Simulation summary

We ran rVV10 on a neutral Se vacancy (site 4 of 5) in Zr2TaSe5Te (space group P1) (36-atom cell) and found that its electronic DOS in a window of about ±0.4 eV centered on the Fermi energy is 0.416 states/eV per atom.

When cobalt at the rhodium position (CoRh) in RhIn₂ (space group P4/mmm) (1 in 8) is calculated with r2SCAN+rVV10, the electronic DOS in a window of about ±0.4 eV centered on the Fermi energy is 0.479 states/eV per atom.

We ran r2SCAN+SOC on the (100) surface of Lu2Au2In (space group P4/mbm) (3.9 Å film) and found that its calculated band gap is 0.00 eV.

We ran SCAN+rVV10 on the neutral indium vacancy (VIn) in Ti₄InGeC₂ (space group P6̄m2) (32-atom cell, from the pure elements) (remark: doubtful: it includes the strain energy of another functional's geometry) and found that its defect formation enthalpy ΔHf is 2.68 eV.

We ran PET-OMat-S (machine-learned potential) on platinum at the palladium position (PtPd) (6-fold site) in Pd₇ZnAs₂Te₂ (space group C2/m) (1 in 28) and found that its ΔE_sub is -0.03 eV.

Experiment gives SnS (orthorhombic (GeS-type, Pnma)) an electron affinity of 3.78 eV ((100) face, photoemission plus optical absorption). We ran PBEsol on the (100) surface of SnS (space group I4/m) (5.5 Å film) and found that its electron affinity (EA) is 3.95 eV.

We ran r²SCAN on Pd₆Sb₂P (space group P6̄2m) and found that its electronic DOS in a window of about ±0.2 eV centered on the Fermi energy is 0.542 states/eV per atom.

We ran r2SCAN+rVV10 on Ge₆Se₅S (space group Imm2) and found that its formation energy per atom is -0.14 eV/atom.

When Hg substituting for Al in CsAlF4 (space group P-62m) (1 in 6) is calculated with WC, the net magnetic moment of the simulation cell (spin only) is 1 μB and the largest local magnetic moment (spin contribution) is 0.293 μB.

When the (10-10) surface of Zr3RhNi2Ga3 (space group P-62m) (12.0 Å film) is calculated with HISS, the electronic DOS in a window of about ±0.2 eV centered on the Fermi energy is 0.473 states/eV per atom.

When the (010) surface of Hf₃Mo₂Pd (space group Cmmm) (6.9 Å film) is calculated with HISS, the work function is 4.67 eV.

We ran vdW-DF2 on the (010) surface of V5Ir (space group Cmmm) (12.5 Å film) (remark: doubtful: it includes the strain energy of another functional's geometry) and found that its surface formation energy is 2.63 J m-2.